Computed values

| Compound | Symmetry | Case | Method | Remark | Result | measured |
|---|---|---|---|---|---|---|
| TiNbO4 | I-4m2, #119 | +1.6% strain along [110], no Poisson relaxation | DFT (r2SCAN) | - | magnetic moment per atom 0.13 μB per atom | - |
| ordered Hf0.25Zr0.75O2 | P-4m2, #115 | - | DFT (PBEsol) | - | G_VRH 75.00 GPa; isotropic Young's modulus in the Voigt–Reuss–Hill (VRH) scheme 199.4 GPa; elastic stiffness c11 379.8 GPa; elastic stiffness c12 229.1 GPa; elastic stiffness c13 66.94 GPa | - |
| TiNb | Pmmn, #59 | - | DFT (PBEsol) | - | formation energy from the elements 0.10 eV atom⁻¹ | - |
| AlBP2 | P-4m2, #115 | - | MACE-MPA-0 (machine-learned potential) | - | average volume per atom 15.8 Å^3/atom | - |
| BN | - | 2D slab | HSE06@PBE | - | E_vac − E_VBM 6.60 eV | - |
| AlBN2 | P3m1, #156 | uniaxially strained by +1.2% along [0001] | CHGNet 0.3.0 (machine-learned potential) | - | average volume per atom 8.2 Å^3/atom | - |
| VSiC2 | P3m1, #156 | biaxial ε∥ = +1.6%, (0001) plane | PET-OMAD-S (machine-learned potential) | - | average volume per atom 11.1 Å^3/atom | - |
| Ba2TiSnO6 | P4/mmm, #123 | - | PW91 | - | calculated direct band gap 2.979 eV | - |
| SiC | Cc, #9 | - | DFT (PBEsol) | - | average volume per atom 10.8 Å^3/atom | SiC (24-layer polytype, R3m): volume = 10.37 Å³/atom (diffraction) |
| Ga2AlAs3 | P3m1, #156 | - | DFT (PBE) | - | electron effective mass 0.04 m₀ | - |
| CdFe4P4S | I4/mmm, #139 | - | DFT (PBEsol) | - | magnetic moment per atom 0.33 μB per atom | - |
| LiPtF6 | R-3, #148 | (0001) plane strained biaxially by +1.5%, remaining dimensions unchanged | DFT (PBEsol) | - | average nearest-neighbor distance ⟨dNN⟩ 1.919 angstrom; shortest Pt–neighbor distance in the first coordination shell 1.905 angstrom; longest center-to-vertex distance in the Pt coordination polyhedron 1.905 angstrom | - |
| Ca2SeSO6 | Pmn21 | +3.6% biaxial strain in the (001) plane, other dimensions held | HSE06@PBE | - | calculated direct band gap 5.809 eV | - |
| ordered In0.5Ga0.25Al0.25N | P3m1, #156 | 12 GPa | GFN1-xTB (tight binding) | - | average volume per atom 13.4 Å^3/atom | - |
| ordered Ta0.5Nb0.5VNi | Amm2, #38 | - | DFT (PBE) | - | formation energy from the elements -0.20 eV atom⁻¹ | - |
| AgNO2 | Imm2, #44 | - | r2SCAN+D3(BJ) | doubtful | lattice constant b 6.324 angstrom | a = 3.528, b = 6.172, c = 5.181 Å (diffraction, on the paper's own axes) |
| MgMn2Te3 | P-3m1 | - | SevenNet-l3i5 (machine-learned potential) | without LO-TO splitting | highest Γ-point phonon frequency 156 cm^-1 | - |
| YSc5N6 | Pmmm, #47 | biaxial ε∥ = +0.8%, (001) plane | DFT (r2SCAN) | - | longest center-to-vertex distance in the Y coordination polyhedron 2.371 angstrom; ε⊥ (normal to the (001) plane) -0.349 % | - |
| NaNbN2 | R-3m, #166 | biaxial ε∥ = +1%, (0001) plane | SCAN | - | average volume per atom 12.2 Å^3/atom | - |
| NbZr2TiO8 | P-4m2, #115 | - | DFT (PBEsol) | - | max. atomic spin moment ms 0.367 Bohr magnetons | - |
| Bi3SbSe6 | - | 2D slab | DFT (LDA) | - | E_vac − E_CBM 5.27 eV | - |
| CsO | Immm, #71 | +3% strain along [001], no Poisson relaxation | DFT (PBE) | - | calculated electronic band gap 1.59 eV | - |
| β-NbNO | - | biaxial ε∥ = +3%, (001) plane | DFT (PBEsol) | - | average volume per atom 10.9 Å^3/atom | unstrained NbNO (P21/c): volume = 10.65 Å³/atom (diffraction) |
| ordered InSe0.5S0.5 | P-3m1, #164 | - | GW (G₀W₀@PBE) | - | calculated electronic band gap 1.22 eV | - |